First-principles data

- LaHfSbO5 (C2/m): r2SCAN+rVV10 volume 14.3 Å³ per atom
- CsPaSe3 (Cmcm): HSEsol volume 32.8 Å³ per atom
- SrGePN3 (Pna21): r²SCAN volume 13.6 Å³ per atom
- VCr2Cu (P4/nmm): r²SCAN volume 12.5 Å³ per atom
- YZn3GaBi4 (I4mm): r2SCAN+rVV10 volume 25.1 Å³ per atom
- Cu6RuO8 (P-1): r²SCAN volume 11.2 Å³ per atom
- Ca5SiAs2 (Pnma), treated as non-magnetic: r²SCAN volume 27.4 Å³ per atom
- LiTi(HF2)F4 (P-1): HSEsol volume 15.3 Å³ per atom
- SrGa2Sn3 (C2/m): r²SCAN volume 28.7 Å³ per atom
- Sr3Cr4O12 (Im-3m): GGA-PBEsol volume 10.9 Å³ per atom
- TiMn3RuP4 (P21/m): r2SCAN+rVV10 volume 13.6 Å³ per atom
- BaTiS3 (barium titanium sulfide) (Cc): r2SCANh volume 23.7 Å³ per atom [observed: BaTiS3 (P63/mmc): volume = 22.92 Å³/atom (diffraction)]
- Mg2MoO5 (P-1): r²SCAN volume 12.3 Å³ per atom
- Y2Sc2ZrP3 (P2_1/m): r2SCAN+rVV10 volume 20.8 Å³ per atom
- AuSbS3 (Pbcm): r2SCAN+rVV10 volume 22.7 Å³ per atom
- LiFe3Ni3SiP3 (P-6m2): r²SCAN volume 11.7 Å³ per atom
- Dy2Mn3Co7 (R3m): r²SCAN volume 14.2 Å³ per atom
- PdSe2I6 (P-1): optB86b-vdW volume 35.4 Å³ per atom
- LiCrO3 (R3c): r²SCAN volume 9.1 Å³ per atom
- Ni2ScRuO6 (R3): r2SCAN+U volume 10.5 Å³ per atom
- Zn3CoTe4 (P-4m2): r2SCAN+rVV10 volume 27.5 Å³ per atom
- W3SiN5 (P-31m): r²SCAN volume 10.8 Å³ per atom
- Mg2O(CN2) (C2/m): r2SCAN+rVV10 volume 10.1 Å³ per atom
- Ni3Pd13Te2 (C2/m): r²SCAN volume 15.2 Å³ per atom
- Mg2ZrO4 (P-4m2): r²SCAN volume 11.5 Å³ per atom
- Sr3Fe2CoZn3As6 (Pmmn): r²SCAN volume 20.7 Å³ per atom
- ordered Cs0.6Rb0.4Au (R-3m): r²SCAN volume 45.6 Å³ per atom
- CaSiF6 (calcium silicofluoride) (Fm-3m): r2SCAN+rVV10 volume 15.1 Å³ per atom
- YFe2Ge2 (I4/mmm), treated as non-magnetic: r²SCAN volume 15.8 Å³ per atom
- CaIn2As2 (R-3m): r2SCAN+rVV10 volume 26.5 Å³ per atom
- GaO (gallium monoxide) (Pnnm): r2SCAN+rVV10 volume 13.9 Å³ per atom
- MnFe6In3GaTiO18 (Pc): r2SCAN+U volume 11.3 Å³ per atom